First-principles data

Q: What does DFT-r2SCAN give for CdZn2S2Se (C222)?
A: The mass density is 5.286 g/cm3, the mean nearest-neighbour distance is 2.426 Å, the lattice parameter along the a axis is 3.793 Å, the b-axis lattice constant is 7.029 Å, the c-axis length is 9.103 Å and the average distance from the Zn site to its 2 nearest neighbors is 2.371 Å.

Q: What does rVV10 give for titanium(IV) oxide (anatase)?
A: The mass density is 3.764 g/cm3, the mean nearest-neighbour distance is 1.951 Å, the lattice parameter along the a axis is 3.814 Å, the c-axis length is 9.689 Å and the average distance from the Ti site to its 4 nearest neighbors is 1.951 Å.
When it is measured, the density is 3.9 g/cm³ (anatase, theoretical density) and a = 3.78, c = 9.51 Å (anatase, 300 K).

Task: estimate the DFT-r2SCAN result for RbCsAg3AuAs2 (Cm).
Answer: mass density 5.435 g/cm3, mean nearest-neighbour distance 2.781 Å, lattice parameter along the a axis 16.60 Å, b-axis lattice constant 5.805 Å, c-axis length 5.883 Å and β (conventional cell) 106.7 degrees

Q: What does DFT-r2SCAN give for HfCo2Si2 (I4/mmm)?
A: The mass density is 8.960 g/cm3, the mean nearest-neighbour distance is 2.347 Å, the lattice parameter along the a axis is 3.699 Å, the c-axis length is 9.547 Å and the average distance from the Co site to its 4 nearest neighbors is 2.218 Å.

Q: What does r2SCAN+rVV10 give for ZrMoSe3Te (P3m1)?
A: The mass density is 6.303 g/cm3, the mean nearest-neighbour distance is 2.652 Å, the lattice parameter along the a axis is 3.563 Å, the c-axis length is 13.22 Å and the average distance from the Zr site to its 6 nearest neighbors is 2.676 Å.

Q: What does DFT-r2SCAN give for BaNi3Li2 (P6/mmm)?
A: The mass density is 5.792 g/cm3, the mean nearest-neighbour distance is 2.600 Å, the lattice parameter along the a axis is 5.152 Å, the c-axis length is 4.082 Å and the average distance from the Li site to its 6 nearest neighbors is 2.525 Å.

Q: What does DFT-r2SCAN give for BaLaSn2Ge2 (P-3m1)?
A: The mass density is 6.126 g/cm3, the mean nearest-neighbour distance is 2.957 Å, the lattice parameter along the a axis is 4.518 Å, the c-axis length is 10.10 Å and the average distance from the Sn site to its 3 nearest neighbors is 2.771 Å.

Task: estimate the DFT-PBEsol result for NdNi4In (F-43m).
Answer: mass density 9.595 g/cm3, mean nearest-neighbour distance 2.599 Å, lattice parameter along the a axis 6.992 Å and average distance from the In site to its 16 nearest neighbors 2.929 Å
In the lab, it shows a = 7.118 Å (MgCu4Sn type).

Task: estimate the rVV10 result for CdAsBr (P21/m).
Answer: mass density 5.046 g/cm3, mean nearest-neighbour distance 2.625 Å and avg. distance from As to its 3 NNs 2.578 Å

Task: estimate the rVV10 result for SbP3O4F4 (P1).
Answer: mass density 3.047 g/cm3, mean nearest-neighbour distance 1.683 Å, lattice parameter along the a axis 4.678 Å, b-axis lattice constant 6.698 Å, c-axis length 6.949 Å and average distance from the P site to its 3 nearest neighbors 1.642 Å

Task: estimate the DFT-r2SCAN result for ZrPtPdZn (I-4m2).
Answer: mass density 11.80 g/cm3, mean nearest-neighbour distance 2.808 Å, lattice parameter along the a axis 4.100 Å, c-axis length 7.673 Å and average distance from the Zr site to its 12 nearest neighbors 2.838 Å

Q: What does DFT-r2SCAN give for Zr3V2NbN6 (P3m1)?
A: The mass density is 7.137 g/cm3, the mean nearest-neighbour distance is 2.179 Å, the lattice parameter along the a axis is 3.145 Å, the c-axis length is 15.00 Å and the average distance from the V site to its 6 nearest neighbors is 2.140 Å.

Q: What does DFT-PBEsol give for GaAs (P63/mmc)?
A: The mass density is 6.368 g/cm3, the mean nearest-neighbour distance is 2.664 Å, the lattice parameter along the a axis is 3.694 Å, the c-axis length is 6.384 Å and the shortest Ga nearest-neighbor distance is 2.664 Å.
In experiments on GaAs (zincblende, F-43m), the density is 5.32 g/cm³ (300 K).

Task: estimate the DFT-r2SCAN result for Cd2HgZnSTe3 (Amm2).
Answer: mass density 6.067 g/cm3, mean nearest-neighbour distance 2.651 Å, lattice parameter along the a axis 4.415 Å, b-axis lattice constant 8.954 Å, c-axis length 12.54 Å and avg. distance from Cd to its 4 NNs 2.765 Å

Task: estimate the r2SCAN+D3(BJ) result for HfTiSe2Te2 (Pm).
Answer: mass density 6.734 g/cm3, mean nearest-neighbour distance 2.653 Å, lattice parameter along the a axis 6.457 Å, b-axis lattice constant 3.757 Å, c-axis length 6.500 Å and β (conventional cell) 90.02 degrees

Q: What does DFT-r2SCAN give for NaAlSiO4 (I-4)?
A: The mass density is 2.541 g/cm3, the mean nearest-neighbour distance is 1.751 Å, the lattice parameter along the a axis is 4.982 Å, the c-axis length is 7.481 Å and the average distance from the Na site to its 4 nearest neighbors is 2.382 Å.
When NaAlSiO4 (nepheline, P63) is measured, the density is 2.6 g/cm³ (printed as specific gravity).